First-principles data

crystal & space group & system & theory & remark & result & experiment \\
\hline
I₈BrCl₃ & P1, no. 1 & - & rVV10 & - & Hill shear modulus 4.72 GPa; Young's modulus E in the Hill approximation 12.47 GPa; highest phonon frequency at q = 0 for the cell used in the calculation 286.1 cm-1; energy of mixing ΔE_mix (reference states: I₂Br and I₂Cl, both in space group P1) 3.994 meV/atom; VRH Poisson's ratio 0.320 & - \\
SrMn₂Sb₂ & P3̄m1, no. 164 & under biaxial strain of -1% in the (0001) plane & HSE & not the ground state; doubtful: it relaxed to a cell whose proportions differ from the given one's by over 8% & min. optical phonon freq. at Γ (imag. as negative) 65.33 cm-1 & - \\
LaYTl2TeS3 & Pm & - & r²SCAN & - & heat of formation -1.62 eV/atom & - \\
ScPtAl & P6̄2m, no. 189 & - & r²SCAN & - & heat of formation -1.21 eV/atom & - \\
SrCuPtSn₂ & I4̄m2, no. 119 & - & r²SCAN & - & product of resistivity and electron mean free path along the c direction 14.66 10⁻¹⁶ Ω m² & - \\
AuGa₇ & Fm3̄m, no. 225 & - & DFT-LDA & - & calculated VBM–CBM gap 0.00 eV & - \\
ordered K₀.₅Rb₁.₅GeAs₂ & Cm, no. 8 & - & HSE & - & atomic volume 33.4 Å3/atom & - \\
CoNiW₂As₄ & P3̄m1, no. 164 & - & PBEsol+DMFT & - & largest paramagnetic-state d-shell local moment at long times 0.119 μB; max. instantaneous d moment 1.334 μB; quasiparticle mass enhancement 1/Z 1.164 & - \\
In2AlGaSe4 & P1 & +1.6% biaxial strain in the (001) plane & r²SCAN & doubtful: this method may have relaxed the cell to another structure than the given one & calculated VBM–CBM gap 1.09 eV & - \\
Ti₄Fe & I4/m, no. 87 & - & MACE-MPA-0 (machine-learned potential) & - & heat of formation -0.14 eV/atom & - \\
HfSn₂ & I4/mmm, no. 139 & - & GGA-PBEsol & - & atomic volume 22.1 Å3/atom & - \\
TaGeSe₂ & P6̄m2, no. 187 & - & HISS & - & elastic constant C13 24.77 GPa; elastic constant C33 193.1 GPa; elastic constant C44 14.23 GPa; VRH Poisson's ratio 0.292 & - \\
ordered Hf₀.₅Zr₀.₅S₁.₅Se₀.₅ & Cm, no. 8 & - & rVV10 & - & Hill shear modulus 23.95 GPa; Young's modulus E in the Hill approximation 59.29 GPa; VRH Poisson's ratio 0.238; hole eff. mass (directional harmonic avg.) 0.426 m_0 & - \\
Zr₆Ta₃Ir₂Rh & Cmmm, no. 65 & under biaxial strain of +2.25% in the (100) plane & SG4 & - & electronic DOS in a window of about ±0.4 eV centered on the Fermi energy 0.896 states/eV per atom; energy relative to the unstrained structure 13.18 meV/atom; mean in-plane stress (negative in compression) 4.968 GPa & - \\
ordered Mg₀.₅Cd₀.₅CN₂ & R3̄m, no. 166 & (2+2) SL & r²SCAN & - & calculated VBM–CBM gap 3.13 eV & - \\
wurtzite MgTe & - & under biaxial strain of +1.5% in the (0001) plane & PBEsol+D3(BJ) & - & atomic volume 32.6 Å3/atom & unstrained MgTe (P63mc): volume = 33.00 Å³/atom (diffraction) \\
Rb₂PdH₂ & I4/mmm, no. 139 & - & optB86b-vdW & - & calculated Eg (direct) 1.266 eV & - \\
MnCo₂Ga₃ & P4/mmm, no. 123 & -3.6% biaxial (110) strain at constant perpendicular cell length & r²SCAN+rVV10 & - & electronic DOS in a window of about ±0.2 eV centered on the Fermi energy 0.349 states/eV per atom; spin polarization ratio near the Fermi energy -9.93 %; largest atomic spin magnetic moment 2.841 μB; energy relative to the unstrained structure 37.26 meV/atom; mean in-plane stress (negative in compression) -15.07 GPa & - \\
Ti2TaW3 & Cmmm & - & HSE & - & Debye temperature derived from elastic moduli 284.8 K & - \\
GaBPSb & I2₁2₁2₁, no. 24 & - & MS-PBEl & - & heat of formation 0.02 eV/atom & - \\
MoTa₂NbC₄ & Pmmm, no. 47 & - & SG4 & - & atomic volume 10.7 Å3/atom & - \\
Ba₂CdB₂O₆ & C2/m, no. 12 & +3% [010] uniaxial strain & GGA-PBEsol & - & min. optical phonon freq. at Γ (imag. as negative) 80.75 cm-1; average electronic part of the relative permittivity 3.681; n∞ (orientational average) 1.919 & - \\
Ag4InBi3Sb4 & Pm & - & GGA-PBEsol & - & theoretical density 9.525 g/cc; average distance from each atom to its closest neighbor 2.962 angstrom; a 7.106 angstrom; b 5.724 angstrom; lattice parameter c 7.117 angstrom; β (conventional cell) 90.94 degrees & - \\
BeZnI2Br2 & C2 & - & LAK & doubtful: it includes the strain energy of another functional's geometry & energy of mixing ΔE_mix (reference states: BeZnI₄ and BeZnBr₄, both in space group I222) 3.196 meV/atom & - \\
CdAl₄As₄S & R3m, no. 160 & under biaxial strain of -1% in the (101̄0) plane & DFT-LDA & - & calculated VBM–CBM gap 1.38 eV & - \\
Heusler NbCo₂Al & Fm3̄m, no. 225 & [001]–[110] shear strain: +3% & r²SCAN & - & min. optical phonon freq. at Γ (imag. as negative) 214.3 cm-1 & - \\
La₂Co₂Al & Immm, no. 71 & - & PBEsol+DMFT & - & largest paramagnetic-state d-shell local moment at long times 0.214 μB; max. instantaneous d moment 1.459 μB; quasiparticle mass enhancement 1/Z 1.304 & - \\
Cs₃GaF₆ & P1̄, no. 2 & - & GGA-PBEsol & - & K0 33 GPa & - \\
CaZnBi & I4/mmm, no. 139 & - & r²SCAN & - & electronic DOS in a window of about ±0.2 eV centered on the Fermi energy 0.258 states/eV per atom & - \\
Ga3AlP3Sb & Amm2 & - & GGA-PBEsol & - & min. optical phonon freq. at Γ (imag. as negative) 47.47 cm-1 & - \\
ordered SnS₁.₅Te₀.₂₅Se₀.₂₅ & P3m1, no. 156 & - & r²SCAN+D3(BJ) & - & theoretical density 4.867 g/cc; average distance from each atom to its closest neighbor 2.618 angstrom; a 7.469 angstrom; lattice parameter c 6.172 angstrom; mean Se–neighbor distance (3 nearest neighbors) 2.685 angstrom; mean Te–neighbor distance (3 nearest neighbors) 2.853 angstrom & - \\
BaCaOSe & P6₃mc, no. 186 & constrained to the BaCaOS lattice & r²SCAN & - & min. optical phonon freq. at Γ (imag. as negative) 50.84 cm-1; average electronic part of the relative permittivity 3.961; n∞ (orientational average) 1.990; extraordinary minus ordinary refractive index -0.013 & - \\